| Compound | Space group | Case | Theory | Remark | Result | experiment |
|---|---|---|---|---|---|---|
| TiMoC | R3m, #160 | Nb_Mo (site 2 of 2), substituted fraction x = 1/8 | HISS | - | density of states within about 0.4 eV of the Fermi energy 0.490 states/eV per atom | - |
| Hf5In | P4/mmm | Ti substituting for Hf (site 3 of 3), 1 in 20 | PBEsol | - | density of states within about 0.4 eV of the Fermi energy 1.071 states/eV per atom | - |
| AsSb₃P₂ | Cm, #8 | - | rev-vdW-DF2 | - | density of states within about 0.4 eV of the Fermi energy 0.147 states/eV per atom; ΔH_mix relative to AsP₅ (Cm) and AsSb₅ (Cm) 31.29 meV/atom | - |
| Co3Pt2Al | P4/mmm | - | MACE-MPA-0 (machine-learned potential) | - | single-crystal elastic constant C44 131.8 GPa; ν (Hill average) 0.300; longitudinal sound velocity v_l (polycrystalline) 5.064 km/s; transverse elastic wave velocity in the polycrystal 2.707 km/s; Debye temperature from elastic constants 383.2 K | - |
| Pt₅Ni | - | thin (010)-oriented layer, approximately 12 Å thick | vdW-DF2 | - | density of states within about 0.2 eV of the Fermi energy 1.615 states/eV per atom; spin polarization ratio near the Fermi energy -30.08 %; largest local magnetic moment (spin contribution) 0.661 μB | - |
| SrAl₄O₇ | C2/c, #15 | S_O (site 4 of 4), substituted fraction x = 1/14 | HSE06 | - | calculated max. energy gap near E_F 5.213 eV; calculated HOMO-LUMO gap 5.213 eV | SrAl4O7 (C2/c): optical gap = 5.11 eV (powder, doped with 15% Dy3+, combustion synthesis, UV absorption) |
| monoclinic double perovskite Sr₂CaMoO₆ | - | K_Sr, substituted fraction x = 1/8 | HSE06 | doubtful | calculated max. energy gap near E_F 2.164 eV | undoped Sr2CaMoO6 (P21/c): optical gap = 2.7 eV (at room temperature, from the onset of optical absorption) |
| Fe2B | I4/mcm | Pt substituting for Fe, 1 in 16 | OFR2 | - | density of states within about 0.4 eV of the Fermi energy 0.644 states/eV per atom; spin polarization ratio near the Fermi energy -19.41 %; net spin magnetization integrated over the cell 29.49 μB; largest local magnetic moment (spin contribution) 2.136 μB | - |